Relaxed structures from a DFT study of interstitial Cr in Pb2ZrTiO6 (R3m)

They can include metastable forms and reference structures, such as a clean host or a free molecule. Learned potentials proposed many of the starting structures, and made any amorphous part.

A periodic cell (CrO36Pb12Ti6Zr6, charge +6, net moment 2 μB), relaxed in HSE06 with forces of up to 0.18 eV/Å left:
61
Lattice="5.7339 -6.621 -4.7477 -2.867 8.2762 -4.7477 5.7339 6.621 4.7477" pbc="T T T"
O 3.972 2.483 -7.733
Pb 2.807 4.805 -7.203
Ti 2.911 1.601 -6.191
O 7.35 5.939 -5.429
O 5.596 -1.679 -5.309
O 4.266 0.863 -5.269
O 2.801 3.321 -5.282
O 1.467 5.859 -5.311
O 4.421 5.747 -5.188
Pb 3.105 -1.639 -5.029
Pb 5.742 3.129 -4.784
Pb 0.089 3.323 -4.844
Pb 8.15 8.525 -4.556
Zr 8.572 4.955 -3.891
Zr 5.874 -0.093 -3.843
Zr 2.935 4.898 -3.834
O 6.937 4.196 -2.965
O 3.003 -3.113 -2.911
O 4.181 -0.782 -2.899
O 1.241 4.255 -2.872
O 2.905 6.745 -2.857
O 1.282 8.903 -2.852
O 3.874 9.472 -2.921
O 7.336 -1.01 -2.81
O 5.694 1.689 -2.814
O 8.43 6.715 -2.825
O 7.061 9.13 -2.848
Pb 3.071 1.51 -2.693
O 4.226 3.969 -2.64
Pb 5.861 6.485 -2.595
Pb 2.227 10.824 -2.617
Pb 8.747 1.722 -2.48
Pb 0.05 6.427 -2.486
Ti 3.058 -1.689 -1.619
Ti 0.094 3.264 -1.568
Ti 5.807 3.359 -1.485
Ti 2.796 8.06 -1.499
Ti 8.483 -1.62 -1.437
O 3.013 0.032 -0.659
O 7.378 2.664 -0.716
O 2.585 9.965 -0.666
O 4.223 12.51 -0.671
O 1.567 2.644 -0.592
O 5.754 5.039 -0.631
O 8.59 -0.023 -0.468
O 10.201 2.303 -0.522
O 1.432 7.363 -0.527
O 7.202 7.511 -0.513
O 4.257 7.569 -0.536
Pb 5.589 -0.114 -0.152
Pb 3.021 4.68 -0.152
O 4.626 2.544 -0.13
Zr 2.666 1.45 0.696
Zr 5.737 6.753 0.655
Zr 8.409 1.809 0.849
O 5.763 8.462 1.816
O 3.102 3.269 1.945
O 4.228 10.662 1.94
O 4.508 5.714 2.015
O 7.109 5.83 2.022
Cr 5.88 5.188 3.106

A periodic cell (CrO36Pb12Ti6Zr6, net moment 2 μB), relaxed in HSE06:
61
Lattice="5.7339 -6.621 -4.7477 -2.867 8.2762 -4.7477 5.7339 6.621 4.7477" pbc="T T T"
O 4.301 2.367 -7.604
Ti 2.822 1.631 -6.297
Cr 1.45 4.133 -6.349
O 4.343 0.685 -5.298
O 7.155 5.731 -5.349
O 5.645 -1.76 -5.156
O 2.89 3.362 -5.213
O 1.488 5.767 -5.204
O 4.407 5.841 -5.232
Pb 3.024 -1.491 -4.841
Pb 5.53 3.52 -4.833
Pb 2.976 8.064 -4.809
Zr 5.775 0.117 -3.901
Zr 8.518 4.994 -3.885
Zr 2.751 4.91 -3.808
Pb 6.253 -2.985 -3.042
O 4.187 -0.79 -2.877
O 4.375 4.116 -2.869
O 7.033 4.09 -2.851
O 8.64 6.687 -2.894
O 4.24 8.99 -2.912
O 7.201 -0.901 -2.833
O 5.608 1.763 -2.814
O 2.937 6.702 -2.827
O 1.543 9.023 -2.814
O 7.198 9.165 -2.815
O 1.325 4.069 -2.688
Pb -0.191 6.686 -2.477
Pb 3.044 1.587 -2.436
Pb 8.683 1.708 -2.431
Pb 5.636 6.668 -2.427
Ti 2.864 -1.666 -1.552
Ti 8.648 -1.64 -1.482
Ti 0.025 3.314 -1.483
Ti 5.757 3.33 -1.525
Ti 2.791 8.255 -1.536
O 8.591 0.001 -0.6
O 7.101 2.497 -0.564
O 9.955 2.469 -0.607
O 4.224 2.566 -0.574
O 5.59 4.967 -0.57
O 1.465 7.42 -0.552
O 2.805 0.103 -0.529
O 7.169 7.338 -0.53
O 4.301 7.467 -0.546
O 2.962 9.885 -0.542
O 4.24 12.417 -0.535
O 1.273 2.467 -0.387
Pb 0.217 0.07 -0.068
Pb 3.121 5.003 -0.142
Pb 5.292 9.722 0.066
Zr 8.552 1.639 0.771
Zr 2.988 1.608 0.86
Zr 5.788 6.596 0.877
O 4.211 5.7 1.849
O 2.801 3.402 1.873
O 7.174 5.663 1.887
O 5.621 8.333 1.933
O 4.304 10.701 1.916
O 8.648 3.286 1.967
Pb 5.867 3.404 2.328

A periodic cell (CrO36Pb12Ti6Zr6, charge +6), relaxed in DD-RSH-CAM with forces of up to 0.15 eV/Å left:
61
Lattice="5.7339 -6.621 -4.7477 -2.867 8.2762 -4.7477 5.7339 6.621 4.7477" pbc="T T T"
O 4.06 2.496 -7.576
Pb 2.841 4.721 -7.185
Ti 2.913 1.586 -6.21
O 7.395 5.977 -5.448
O 5.629 -1.636 -5.315
O 1.467 5.849 -5.278
O 4.197 0.847 -5.212
O 2.76 3.31 -5.241
O 4.427 5.776 -5.184
Pb 3.174 -1.712 -5.037
Pb 5.79 3.1 -4.851
Pb 0.18 3.338 -4.847
Zr 5.89 -0.1 -3.854
Zr 8.558 4.91 -3.88
Zr 2.951 4.921 -3.82
O 2.975 -3.116 -2.859
O 4.208 -0.795 -2.864
O 1.269 4.245 -2.858
O 6.945 4.188 -2.944
O 1.348 8.961 -2.889
O 3.929 9.383 -2.922
O 7.375 -0.941 -2.808
O 5.673 1.695 -2.847
O 8.411 6.721 -2.845
O 2.859 6.752 -2.832
O 7.113 9.19 -2.835
Pb 3.195 1.589 -2.71
Pb 2.302 10.863 -2.733
O 4.214 3.958 -2.638
Pb 5.919 6.534 -2.582
Pb 0.078 6.4 -2.497
Pb 8.636 1.67 -2.388
Ti 3.142 -1.65 -1.611
Ti 0.046 3.246 -1.583
Ti 8.489 -1.658 -1.472
Ti 5.785 3.4 -1.48
Ti 2.788 8.117 -1.49
O 7.278 2.613 -0.663
O 2.564 9.98 -0.674
O 4.137 12.529 -0.713
O 2.924 -0.012 -0.636
O 10.083 2.483 -0.557
O 5.725 5.05 -0.631
O 8.661 -0.005 -0.525
O 1.484 2.634 -0.525
O 1.376 7.44 -0.543
O 7.123 7.538 -0.547
O 4.205 7.55 -0.508
O 4.523 2.554 -0.219
Pb 2.95 4.611 -0.191
Pb 5.678 -0.099 -0.089
Pb 11.104 0.265 0.138
Zr 5.685 6.795 0.629
Zr 2.662 1.444 0.715
Zr 8.455 1.816 0.892
O 5.743 8.439 1.854
O 4.28 10.746 1.932
O 3.081 3.303 1.955
O 7.028 5.668 1.981
O 4.562 5.657 2.059
Cr 5.889 4.961 2.957

A periodic cell (CrO36Pb12Ti6Zr6, charge +6, net moment 2 μB), relaxed in DD-RSH-CAM with forces of up to 0.12 eV/Å left:
61
Lattice="5.7339 -6.621 -4.7477 -2.867 8.2762 -4.7477 5.7339 6.621 4.7477" pbc="T T T"
O 3.957 2.483 -7.736
Pb 2.798 4.815 -7.159
Ti 2.909 1.599 -6.194
O 7.352 5.944 -5.443
O 5.61 -1.683 -5.311
O 4.248 0.853 -5.275
O 2.801 3.318 -5.284
O 1.45 5.857 -5.325
O 4.409 5.763 -5.194
Pb 3.126 -1.633 -5.014
Pb 5.752 3.115 -4.762
Pb 0.1 3.325 -4.824
Pb 8.123 8.548 -4.541
Zr 8.57 4.958 -3.898
Zr 5.894 -0.105 -3.835
Zr 2.943 4.895 -3.823
O 6.952 4.19 -2.962
O 2.991 -3.101 -2.928
O 4.186 -0.781 -2.903
O 1.255 4.249 -2.869
O 1.277 8.898 -2.87
O 7.048 9.152 -2.854
O 3.861 9.478 -2.926
O 7.352 -1.003 -2.805
O 5.696 1.687 -2.827
O 2.884 6.74 -2.846
O 8.411 6.723 -2.839
Pb 3.098 1.493 -2.687
O 4.253 3.984 -2.658
Pb 5.875 6.485 -2.57
Pb 2.206 10.796 -2.616
Pb 8.746 1.719 -2.452
Pb 0.055 6.405 -2.464
Ti 3.04 -1.683 -1.638
Ti 0.1 3.256 -1.575
Ti 5.815 3.368 -1.486
Ti 2.799 8.052 -1.484
Ti 8.488 -1.619 -1.431
O 3.017 0.026 -0.658
O 7.371 2.655 -0.717
O 2.576 9.959 -0.675
O 4.207 12.516 -0.708
O 1.554 2.626 -0.59
O 5.767 5.04 -0.641
O 8.606 -0.015 -0.489
O 10.202 2.312 -0.542
O 1.425 7.367 -0.524
O 7.193 7.52 -0.534
O 4.249 7.551 -0.535
Pb 5.568 -0.139 -0.127
O 4.627 2.567 -0.135
Pb 3.041 4.654 -0.133
Zr 2.647 1.435 0.697
Zr 5.761 6.75 0.66
Zr 8.386 1.82 0.863
O 5.759 8.472 1.809
O 3.104 3.263 1.938
O 4.246 10.694 1.922
O 4.53 5.69 2.008
O 7.13 5.859 2.017
Cr 5.872 5.207 3.116

A periodic cell (CrO36Pb12Ti6Zr6, net moment 2 μB), relaxed in DD-RSH-CAM with forces of up to 0.13 eV/Å left:
61
Lattice="5.7339 -6.621 -4.7477 -2.867 8.2762 -4.7477 5.7339 6.621 4.7477" pbc="T T T"
O 4.341 2.296 -7.586
Cr 1.48 4.126 -6.396
Ti 2.825 1.619 -6.285
O 7.174 5.737 -5.366
O 1.376 5.758 -5.268
O 4.331 0.7 -5.25
O 2.896 3.372 -5.225
O 4.429 5.841 -5.175
O 5.661 -1.718 -5.052
Pb 3.155 -1.533 -4.796
Pb 5.508 3.509 -4.826
Pb 2.947 8.187 -4.758
Zr 5.772 0.109 -3.858
Zr 8.501 4.999 -3.873
Zr 2.756 4.958 -3.841
Pb 6.239 -2.973 -3.182
O 4.299 4.057 -2.867
O 6.992 4.121 -2.856
O 8.641 6.667 -2.87
O 4.259 8.964 -2.915
O 7.219 9.161 -2.856
O 7.224 -0.9 -2.794
O 4.193 -0.826 -2.83
O 5.602 1.793 -2.807
O 2.873 6.712 -2.841
O 1.558 9.022 -2.847
O 1.41 4.019 -2.728
Pb 3.039 1.842 -2.456
Pb 8.783 1.58 -2.448
Pb -0.221 6.737 -2.445
Pb 5.642 6.718 -2.418
Ti -0.006 3.3 -1.599
Ti 8.603 -1.659 -1.468
Ti 2.844 -1.581 -1.481
Ti 5.795 3.325 -1.54
Ti 2.762 8.25 -1.536
O 8.626 -0.003 -0.596
O 9.947 2.434 -0.6
O 4.239 2.527 -0.576
O 5.565 4.952 -0.576
O 4.264 7.424 -0.571
O 7.134 7.357 -0.554
O 2.955 9.892 -0.584
O 4.28 12.426 -0.576
O 2.877 -0.047 -0.499
O 7.08 2.486 -0.54
O 1.445 7.46 -0.531
O 1.344 2.369 -0.327
Pb 3.137 5.059 -0.144
Pb 0.114 0.178 -0.019
Pb 5.272 9.699 0.028
Zr 8.53 1.673 0.758
Zr 2.956 1.655 0.857
Zr 5.847 6.542 0.87
O 4.224 5.701 1.835
O 4.287 10.689 1.839
O 2.819 3.375 1.921
O 7.24 5.643 1.936
O 5.567 8.271 1.857
O 8.669 3.312 1.975
Pb 5.811 3.4 2.369

A periodic cell (CrO36Pb12Ti6Zr6, charge +5, atomic moments summing to 0.9 μB), relaxed in r2SCAN with forces of up to 0.14 eV/Å left:
61
Lattice="5.7339 -6.621 -4.7477 -2.867 8.2762 -4.7477 5.7339 6.621 4.7477" pbc="T T T"
O 4.115 2.506 -7.628
Ti 2.933 1.593 -6.216
O 7.408 5.962 -5.397
O 5.666 -1.652 -5.276
O 2.78 3.33 -5.265
O 1.507 5.869 -5.288
O 4.278 0.862 -5.235
O 4.43 5.784 -5.183
Pb 3.136 -1.718 -5.033
Pb 5.895 3.174 -4.948
Pb 0.236 3.261 -4.931
Pb 5.505 -6.317 -4.607
Zr 5.829 -0.031 -3.901
Zr 2.97 4.931 -3.857
Zr 8.687 4.889 -3.869
O 6.96 4.237 -2.956
O 2.986 -3.146 -2.866
O 4.167 -0.757 -2.877
O 1.262 4.251 -2.873
O 7.315 -0.842 -2.78
O 5.702 1.77 -2.846
O 2.785 6.749 -2.845
O 8.457 6.718 -2.825
O 1.477 9.108 -2.836
O 4.105 9.21 -2.84
O 7.211 9.15 -2.812
Pb 3.12 1.594 -2.617
O 4.237 4.037 -2.629
Pb 5.937 6.503 -2.635
Pb 5.695 -3.468 -2.504
Pb 8.784 1.621 -2.458
Pb 0.179 6.499 -2.521
Ti 3.07 -1.67 -1.573
Ti 8.478 -1.648 -1.577
Ti 0.105 3.288 -1.591
Ti 5.827 3.332 -1.564
Ti 2.867 8.215 -1.482
O 3.013 0.032 -0.587
O 1.569 2.616 -0.58
O 7.309 2.603 -0.613
O 5.774 5.027 -0.587
O 1.376 7.484 -0.563
O 4.263 12.528 -0.564
O 8.698 -0.027 -0.48
O 10.218 2.362 -0.47
O 4.227 7.495 -0.472
O 7.183 7.539 -0.499
O 2.704 9.939 -0.534
O 4.499 2.552 -0.326
Pb 3.027 4.726 -0.245
Pb 5.682 -0.147 -0.146
Zr 5.724 6.715 0.656
Zr 2.789 1.587 0.778
Zr 8.518 1.705 0.849
Pb 5.495 2.741 1.847
O 5.774 8.435 1.846
O 2.993 3.399 1.931
O 7.033 5.718 2.108
O 4.461 5.758 2.06
O 4.245 10.659 2.086
Cr 5.819 5.017 3.115
